Computed values

Task: estimate the r2SCAN meta-GGA result for MoPt2Ag (P4/mmm).
Answer: Drude plasma frequency 5.91 eV, rms electron group velocity at E_F 6.05 ×10⁵ m/s, ρ_0 × λ 9.41 ×10⁻¹⁶ Ω m², ω_p,min 5.50 eV, plasma frequency along the direction where it is highest 6.10 eV and resistivity–mean free path product along the best axis 8.93 ×10⁻¹⁶ Ω m²

Task: estimate the r2SCAN+rVV10 shifted to the HSE06 gap result for CsK2Ag3P2 (R-3m).
Answer: computed energy difference ΔE (absorption onset minus band gap) 0.03 eV, lowest photon energy with direct absorption coefficient α_dir ≥ 10 μm⁻¹ 2.29 eV, direct contribution to the absorption coefficient at 589 nm 5.8 per μm and ideal solar cell efficiency η (thickness L = 0.5 μm, direct absorption) 28.6 %

Task: estimate the r2SCAN meta-GGA result for V2Ni3Ga (Cmmm).
Answer: bulk elastic modulus 184 GPa

Q: What does r2SCAN meta-GGA give for ScHf2Zr4Ti (P4/mmm)?
A: The shear modulus μ is 36.0 GPa, the E is 95.2 GPa, the Poisson's ratio (μ) is 0.32, the density ρ is 7.56 g/cm^3, the inverse volume compressibility is 89.8 GPa and the universal elastic anisotropy index is 1.1.

Q: What does r2SCAN meta-GGA give for Ca3Pd3Ag (Cmcm)?
A: The nearest-neighbour spacing d(Pd–Pd) is 2.66 Å, the first-neighbor distance r(Pd–Ag) is 2.70 Å and the first-neighbor distance r(Ca–Pd) is 2.96 Å.

Task: estimate the r2SCAN meta-GGA result for wulfenite (PbMoO4).
Answer: shear modulus μ 26.2 GPa, E 70.5 GPa, Poisson's ratio (μ) 0.34, density ρ 6.79 g/cm^3, inverse volume compressibility 75.0 GPa and universal elastic anisotropy index 0.86
When it is measured, the shear modulus is 25 GPa (wulfenite, single crystal, 298 K, isotropic average), the Young's modulus is 66 GPa, the Poisson's ratio is 0.348 (298 K, Hill average from single-crystal elastic constants, ultrasonic pulse), the density is 6.95 g/cm³ (X-ray density) and the bulk modulus is 64 GPa (scheelite type, 298 K, K' fixed at 4).

Q: What does r2SCAN meta-GGA give for TiCrIr6 (P-6m2)?
A: The first-neighbor distance r(Cr–Ir) is 2.67 Å, the nearest-neighbour spacing d(Ir–Ir) is 2.67 Å and the first-neighbor distance r(Ti–Ir) is 2.70 Å.

Task: estimate the r2SCAN+rVV10 result for C14H13Cl2NO3 (P-1).
Answer: E_above_hull 321 meV per atom, atomisation energy per atom 4.85 eV per atom and density ρ 1.54 g/cm^3

Q: What does r2SCAN meta-GGA give for Mn2Fe3Zn (P4/mmm)?
A: The J_s is 0.40 T and the degree of spin polarisation at the Fermi energy is -28 %.

Task: estimate the HSE06 hybrid DFT result for La2Te5O13 (P-1).
Answer: computed electronic band gap 4.35 eV

Q: What does r2SCAN+rVV10 give for Ba2MnSe3 (Pnma)?
A: The atomic volume is 30.0 Å^3/atom.
In the lab, it shows a volume of 30.18 Å³/atom (diffraction).

Task: estimate the r2SCAN meta-GGA result for Zr3RhGa3Ge2 (P-62m).
Answer: Zr magnetic moment 0.09 μ_B

Task: estimate the r2SCAN meta-GGA result for Ni2ZnGa (Fm-3m).
Answer: unscreened free-electron (Drude) plasma energy 7.02 eV, energy of the lowest plasmon mode 14.48 eV, localized surface plasmon resonance quality factor −ε_1/ε_2 at 633 nm 0.47, α_s (opaque sample) 38 %, T_lum (film thickness 10 nm) 43 % and mean imaginary dielectric constant ε₂ due to interband transitions at wavelengths of 800 to 2500 nm 7.6

Q: What does r2SCAN+rVV10 give for BaCu2SnSe4 (Ama2)?
A: The pressure derivative of the band gap is 51.9 meV/GPa, the computed bandgap volume deformation potential α_V is -2.23 eV, the computed logarithmic volume derivative of the minimum direct bandgap is -1.74 eV and the inverse volume compressibility is 43.0 GPa.

Task: estimate the r2SCAN+rVV10 result for Pb2AtBr3 (P3m1).
Answer: ΔH_f -0.90 eV per atom

Q: What does r2SCAN meta-GGA give for La3N2Br (P63/mmc)?
A: The interband ε_2 at 0.5 eV is 19, the interband ε_2 at 0.75 eV is 19, the interband ε_2 at 1 eV is 18, the interband ε_2 at 1.25 eV is 16, the interband ε_2 at 1.5 eV is 7.8 and the interband ε_2 at 2 eV is 2.1.

Q: What does r2SCAN meta-GGA give for Mg6Pt2Ga (Immm)?
A: The Re(ε) at 633 nm is -18 and the ε″(633 nm) is 16.

Q: What does r2SCAN+rVV10 give for PbTe (I4/mmm)?
A: The Pb 6s orbital occupancy per atom is 1.9, the barycentre of the filled part of the Pb 6s band referenced to the valence band edge E_v is -8.09 eV, the Pb 6p orbital occupancy per atom is 1.8, the Te 5s orbital occupancy per atom is 1.8, the barycentre of the filled part of the Te 5s band referenced to the valence band edge E_v is -10.97 eV and the Te 5p orbital occupancy per atom is 4.4.

Task: estimate the r2SCAN meta-GGA result for CaNi4Cu8 (I4/mmm).
Answer: atomic volume 12.5 Å^3/atom

Task: estimate the r2SCAN+U result for Tl2HgPu3O12 (P-1).
Answer: valence band edge splitting ΔE_v between spin channels 0.05 eV and opposite-spin CBM relative to the overall CBM 0.12 eV

Task: estimate the r2SCAN+SOC result for RbCu2ICl2 (P21/m).
Answer: valence-band spin splitting 0.00 meV, VB spin-splitting coefficient α 0.00 eV Å, CB spin splitting 0.00 meV and k-linear conduction-band spin-splitting coefficient 0.00 eV Å

Q: What does r2SCAN meta-GGA give for CaAu4Ge (Pmma)?
A: The magnitude of the Ge quadrupole coupling constant is 46.2 MHz and the highest NQR transition frequency for Ge is 7.69 MHz.

Task: estimate the HSE06 hybrid DFT result for SrPuO2(TeO3)2 (C2/m).
Answer: computed lowest direct bandgap 2.99 eV

Q: What does r2SCAN meta-GGA give for tin-119 Mössbauer spectra of Zr4SnC2P (P-6m2)?
A: The isomer shift (IS) at the Sn site relative to CaSnO3 or SnO2 is 2.08 mm/s, the quadrupolar splitting for Sn is 2.74 mm/s, the Sn-site V_zz is -33.1 ×10²¹ V/m² and the EFG asymmetry (Sn) is 0.00.

Q: What does r2SCAN meta-GGA give for Pd2Al3 (I4/mmm)?
A: The Pd-site V_zz is -3.02 ×10²¹ V/m², the EFG asymmetry (Pd) is 0.00, the magnitude of the Pd quadrupole coupling constant is 48.2 MHz and the highest NQR transition frequency for Pd is 14.4 MHz.

Task: estimate the r2SCAN shifted to the HSE06 gap result for Cu2HgSiS4 (Pmn21).
Answer: computed energy difference ΔE (absorption onset minus band gap) 0.10 eV, lowest photon energy with direct absorption coefficient α_dir ≥ 10 μm⁻¹ 2.78 eV, direct contribution to the absorption coefficient at 589 nm 3.8 per μm and ideal solar cell efficiency η (thickness L = 0.5 μm, direct absorption) 26.6 %

Task: estimate the r2SCAN meta-GGA result for Na3CeHo2S6 (C2/m).
Answer: density of states effective mass for electrons 1.7 m0, N_c at 300 K 5.4e+19 per cm³, energy offset of the next same-spin conduction band 0.09 eV, hole DOS effective mass 23 m0, hole effective density of states (Nv) at 300 K 2.9e+21 per cm³ and E(VB) − E(VB−1) in the spin channel of the valence-band maximum 1.99 eV

Q: What does r2SCAN+U give for K2Co(HPO3)2·2H2O (C2/m)?
A: The mean Bader atomic volume of potassium is 19.6 Å³, the mean Bader atomic volume of cobalt is 9.3 Å³, the mean Bader atomic volume of hydrogen is 5.1 Å³, the mean Bader atomic volume of phosphorus is 3.7 Å³ and the mean Bader atomic volume of oxygen is 16.7 Å³.

Q: What does r2SCAN meta-GGA give for Ti13Ir8Al9 (R3m)?
A: The J_s is 0.024 T and the degree of spin polarisation at the Fermi energy is 2 %.

Q: What does r2SCAN meta-GGA give for La2Mg15Zn2 (R-3m)?
A: The interband ε_2 at 0.5 eV is 110, the interband ε_2 at 0.75 eV is 66, the interband ε_2 at 1 eV is 55, the interband ε_2 at 1.25 eV is 49, the interband ε_2 at 1.5 eV is 47 and the interband ε_2 at 2 eV is 20.

Task: estimate the r2SCAN+rVV10 result for YAlSe3 (Pm).
Answer: effective mass of holes in the b direction 0.37 m0, effective mass of holes at an angle of 9° to [101] 3.2 m0 and effective mass of holes at an angle of 8° to [10−1] 7.8 m0

Task: estimate the r2SCAN+rVV10 result for AgTe2Se3 (I4/mmm).
Answer: Ag 4d orbital occupancy per atom 9.8, occupied Ag 4d band centre relative to E_F -4.05 eV, Te 5s orbital occupancy per atom 1.9, occupied Te 5s band centre relative to E_F -11.44 eV, Te 5p orbital occupancy per atom 3.8 and occupied Te 5p band centre relative to E_F -3.38 eV